| Compound | Space group | Case | experiment | Functional | Atomic volume [A^3/atom] |
|---|---|---|---|---|---|
| 21R-SiC | - | - | SiC (P3m1): volume = 10.33 Å³/atom (diffraction) | PET-OMAD-S (machine-learned potential) | 10 |
| LaYO3 | R-3c, No. 167 | under 2 GPa pressure | - | PET-OMAD-S (machine-learned potential) | 15 |
| Ga2AlAs2Sb | P3m1, No. 156 | - | - | r²SCAN+rVV10 | 25 |
| CuO | P6_3mc, No. 186 | - | CuO (C2/c): volume = 10.13 Å³/atom (diffraction) | rev-vdW-DF2 | 11 |
| In4PAs3 | P-4m2 | - | - | LDA | 27 |
| TiSi2O6 | C222, No. 21 | under biaxial strain of -1.2% in the (100) plane | - | PET-MAD-S 1.6+D3(BJ) (machine-learned potential) | 15 |
| NaMgAs | P4/nmm, No. 129 | +1.5% [001] uniaxial strain | unstrained NaMgAs (P4/nmm): volume = 23.26 Å³/atom (diffraction) | revPBE | 25 |
| NbCrCSi | R3m, No. 160 | under 6 GPa pressure | - | PET-OMat-S (machine-learned potential) | 12 |
| TaTiCN | R3m, No. 160 | - | - | SevenNet-l3i5 (machine-learned potential) | 11 |
| Cd2SSe | R-3m, No. 166 | - | - | PBE | 22 |
| NiCu3 | R-3m, No. 166 | under biaxial strain of +1% in the (0001) plane | - | LDA | 11 |
| Ti2Ni2GeSi | P2_1/m, No. 11 | under biaxial strain of +1% in the (010) plane | - | PET-OMat-S (machine-learned potential) | 14 |
| GaAlAs2 | Pmn21 | - | - | PBE | 24 |
| WNb3S8 | P-6m2, No. 187 | under biaxial strain of -1% in the (0001) plane | - | PBE+D3(BJ) | 18 |
| Mg3Ge2O7 | Cmc2_1, No. 36 | - | - | MACE-MPA-0 (machine-learned potential) | 10 |
| Hf2ZrTiO8 | P-4m2 | - | - | rSCAN | 13 |